Relaxed structures from a DFT study of Br on O's site in HfSiO4 (I41/amd)

They can include metastable forms and reference structures, such as a clean host or a free molecule. Learned potentials proposed many of the starting structures, and made any amorphous part.

A periodic cell (BrHf16O63Si16, net moment 1 μB), relaxed in DD-RSH-CAM with forces of up to 0.24 eV/Å left:
96
Lattice="6.5812 -6.5812 5.9708 6.5812 6.5812 5.9708 -6.5812 -6.5812 5.9708" pbc="T T T"
O -1.218 -1.841 2.667
O 1.216 -1.835 2.664
Si 0 -1.722 3.717
Hf 3.281 1.65 3.74
O 3.312 -2.861 4.142
O 3.257 -0.446 4.126
O -0.001 -0.462 4.743
O 0.002 -2.888 4.839
Hf -0.001 -4.979 5.235
Si 3.284 -1.648 5.205
O -2.098 -4.952 5.649
O 2.096 -4.953 5.648
O -4.508 -4.914 5.609
O 4.504 -4.909 5.607
O 4.505 1.629 5.635
O 2.095 1.603 5.677
O 2.085 -1.654 6.285
O 4.498 -1.621 6.265
Hf 6.582 -1.585 6.647
Hf 6.583 4.647 6.632
Si -3.321 -4.938 6.709
Si 3.319 -4.937 6.709
Hf 0 -1.685 6.694
Si 3.307 1.626 6.726
O -0.001 -6.147 7.119
O 0 -3.745 7.138
O 6.585 -3.6 7.055
O 6.58 0.405 7.111
O 6.582 2.722 7.109
Br 6.566 -6.156 7.414
O -3.349 -6.14 7.79
O 3.348 -6.14 7.789
O -3.317 -3.729 7.779
O 3.314 -3.729 7.78
O 3.307 0.428 7.802
O 3.299 2.832 7.795
Hf -3.311 -8.244 8.199
Hf 3.311 -8.245 8.198
Si 0 -4.95 8.2
Hf 3.291 -1.643 8.2
Si 6.581 1.558 8.229
O -1.215 -8.22 8.598
O 1.215 -8.22 8.598
Si 6.583 -3.998 8.617
O -1.206 -1.668 8.601
O 1.206 -1.667 8.601
O 5.344 -1.545 8.622
O 7.819 -1.541 8.622
O -1.209 -4.964 9.268
O 1.209 -4.965 9.268
O 5.376 1.605 9.289
O 7.785 1.605 9.289
O 5.354 -4.678 9.426
O 7.809 -4.686 9.424
Si 0 -8.229 9.645
Hf 3.3 -4.931 9.71
Si 0 -1.655 9.668
Si 6.582 -1.7 9.68
Hf 3.296 1.635 9.705
Hf 9.866 1.636 9.705
O 3.266 -9.443 10.114
O 3.326 -7.028 10.096
O 3.275 -2.852 10.11
O 9.885 -2.852 10.109
O 3.253 -0.441 10.128
O 9.913 -0.44 10.129
O 0 -9.425 10.711
O 0 -7.029 10.731
O 0.001 -2.912 10.711
O 0 -0.471 10.748
O 6.58 -0.462 10.763
O 6.584 -2.813 10.9
Hf -0.001 -11.47 11.092
Hf 0 -4.995 11.147
Si 3.297 -8.229 11.176
Si 3.278 -1.653 11.188
Si 9.885 -1.654 11.188
Hf 6.581 -4.96 11.263
O 2.076 -4.953 11.605
O 4.486 -4.979 11.648
O 2.083 -8.199 12.236
O 4.496 -8.236 12.255
O 2.067 -1.716 12.254
O 11.097 -1.721 12.254
O 4.472 -1.635 12.271
O 8.692 -1.634 12.271
Si 3.273 -4.956 12.696
Hf 6.582 -1.64 12.669
O 6.581 -6.176 13.097
O 6.581 -3.754 13.12
O 3.275 -6.152 13.773
O 3.28 -3.749 13.765
Hf 3.291 -8.224 14.171
Si 6.581 -4.968 14.165
O 5.375 -4.959 15.231
O 7.787 -4.96 15.232
